First-principles data

Task: estimate the rev-vdW-DF2 result for CrFeIr2 (Pmm2, No. 25).
Answer: DOS near EF (about ±0.4 eV) 0.967 states/eV per atom

Task: estimate the r²SCAN+D3(BJ) result for Pt3Sn2SeS9 (Cm).
Answer: mean interlayer distance 5.556 Å

Q: What does r2SCAN give for a neutral Al vacancy (site 3 of 4) in In3GaAl4N8 (Cm) (32-atom cell, from the pure elements)?
A: The formation enthalpy is 8.95 eV.

Task: estimate the r2SCAN result for the (11-20) surface of Pb3SSe2 (P-3m1) (6.4 Å film).
Answer: mean NN distance 2.845 Å, slab thickness d between the centres of the outermost atoms 4.272 Å and shortest interatomic distance 2.703 Å

Task: estimate the PBEsol result for SrCo2GeP (I4mm, No. 107).
Answer: DOS near EF (about ±0.4 eV) 0.635 states/eV per atom

Experimentally, undoped MgMoO4 (C2/m) has a band gap of 4.97 eV (single crystal, optical absorption edge).
Q: What does MVS give for Ir incorporated on the Mg sublattice in wolframite-type MgMoO4 (on 1 of 4 sublattice sites) (remark: doubtful)?
A: The calculated largest energy gap near the Fermi level is 1.057 eV.

Task: estimate the BEEF-vdW result for Os3Pd4 (C2/m, No. 12).
Answer: heat of formation 0.21 eV atom⁻¹

Task: estimate the LDA result for a 2D sheet of InGa3Se3S (Pm, No. 6) (1-layer-thick film).
Answer: me* 0.18 m_e

Q: What does PBEsol give for Ti8CoRu11Ir4Al8 (I4mm, No. 107)?
A: The DOS near EF (about ±0.4 eV) is 0.305 states/eV per atom.

Task: estimate the PET-OMAD-S (machine-learned potential) result for a neutral Sn interstitial in MgRu2Sn2 (P4/mbm) (30-atom cell, from the pure elements).
Answer: formation enthalpy 3.27 eV

Task: estimate the PET-OMAD-S (machine-learned potential) result for Ba4Pt4Ga6SnPb (P1, No. 1).
Answer: K0 56 GPa

Task: estimate the r2SCAN result for a neutral vacant N site (site 2 of 8) in GaAl4B3N8 (Cm, No. 8) (relative to the pure elements, supercell of 32 atoms).
Answer: formation enthalpy 5.08 eV

Task: estimate the HSE06 result for Cl incorporated on the S sublattice in Cu2ZnSiS2Te2 (Fmm2, No. 42) (on 1 of 8 sublattice sites) (remark: doubtful: it includes the strain energy of another functional's geometry).
Answer: substitution energy E_sub 0.78 eV

Task: estimate the HISS result for the Au5In2Sb2 (11-20) surface (P-3m1, No. 164) (6.1 Å thin film) (remark: doubtful: the cell's symmetry or starting geometry may have kept it from a lower structure).
Answer: WF 4.76 eV

Q: What does rVV10 give for a sheet of BSe (R3m) (1 layer)?
A: The me* is 0.33 m_e.

Task: estimate the optB86b-vdW result for Ag incorporated on the Al sublattice (site 4 of 4) in kyanite (Al2SiO5) (on 1 of 8 sublattice sites) (remark: doubtful: it includes the strain energy of another functional's geometry).
Answer: substitution energy E_sub 9.54 eV

Task: estimate the TM result for neutral In on the Sb site (site 3 of 3) in In3AlAsSb3 (P3m1, No. 156) (relative to the pure elements, supercell of 32 atoms) (remark: doubtful: it includes the strain energy of another functional's geometry).
Answer: formation enthalpy 1.47 eV

Q: What does HSE06 give for the PdAgSn2 (10-10) surface (P-3m1, No. 164) (10.8 Å thin film) (remark: doubtful: it includes the strain energy of another functional's geometry)?
A: The surface energy σ is 0.80 J/m².

Q: What does HISS give for neutral Nb on the Sn site (site 2 of 2) in NbMoSn2S8 (Pmm2, No. 25) (24 atoms per supercell)?
A: The DOS near EF (about ±0.4 eV) is 0.252 states/eV per atom.

Q: What does r²SCAN+SOC give for Re incorporated on the Ta sublattice in L12 TaRh3 (Pm-3m, No. 221) (on 1 of 8 sublattice sites)?
A: The substitution energy E_sub is 2.37 eV.

Q: What does HSE06 give for neutral H in an interstitial position in La2WO6 (P2_1/c, No. 14) (36 atoms per supercell)?
A: The calculated largest energy gap near the Fermi level is 3.382 eV, the calculated energy gap between occupied and unoccupied states is 1.407 eV, the net spin magnetic moment per cell is 1 Bohr magnetons and the largest on-site spin moment is 0.451 Bohr magnetons.

Task: estimate the r2SCAN result for P substituting for O in PuO2 (Fm-3m) (12.5% P).
Answer: net spin magnetic moment per cell 15 Bohr magnetons and largest on-site spin moment 3.600 Bohr magnetons

Q: What does r²SCAN+SOC give for the Ta2WMo8 (100) surface (C2/m, No. 12) (15.5 Å thin film)?
A: The WF is 4.04 eV.

Task: estimate the PBEsol result for a neutral vacant Zn site (site 1 of 3) in Sr4Zn3Ge (Pmm2, No. 25) (32 atoms per supercell).
Answer: DOS near EF (about ±0.4 eV) 0.759 states/eV per atom

Task: estimate the MACE-MPA-0 (machine-learned potential) result for a neutral Mg interstitial in Mg2VIn3S8 (R-3m) (28-atom cell, from the pure elements).
Answer: formation enthalpy -0.80 eV

Q: What does HSE06 give for neutral N in an interstitial position in Mn5Fe3 (Cmmm, No. 65) (32 atoms per supercell) (remark: doubtful: the result may owe much to the strain of another method's geometry)?
A: The net spin magnetic moment per cell is 108.4 Bohr magnetons and the largest on-site spin moment is 3.777 Bohr magnetons.

Task: estimate the r2SCAN result for a neutral Pd interstitial in LaY3Pd12 (P4/mmm) (32-atom cell).
Answer: DOS near EF (about ±0.4 eV) 0.374 states/eV per atom

Q: What does OFR2 give for a neutral Pd vacancy in Pd3Tl2Se2 (R-3m) (28-atom cell, from the pure elements) (remark: doubtful: it includes the strain energy of another functional's geometry)?
A: The formation enthalpy is 0.71 eV.

Q: What does PBEsol give for Sr5Ga2Bi (Fmmm)?
A: The lattice parameter a is 11.93 Å, the b is 11.94 Å and the c lattice constant is 15.53 Å.

In the lab, bulk CdO (cubic, Fm-3m) shows a smallest direct gap of 2.27 eV.
Task: estimate the r2SCAN result for the (111) surface of CdO (Pm-3n) (5.4 Å film).
Answer: calculated Eg (direct) 1.562 eV

Task: estimate the r²SCAN+SOC result for a neutral vacant Nb site in Ba2TiNbO6 (Fm-3m, No. 225) (40 atoms per supercell).
Answer: DOS near EF (about ±0.4 eV) 0.214 states/eV per atom

Q: What does PBEsol give for TeSO4 (Ima2, No. 46)?
A: The volume is 14.8 Å3/atom.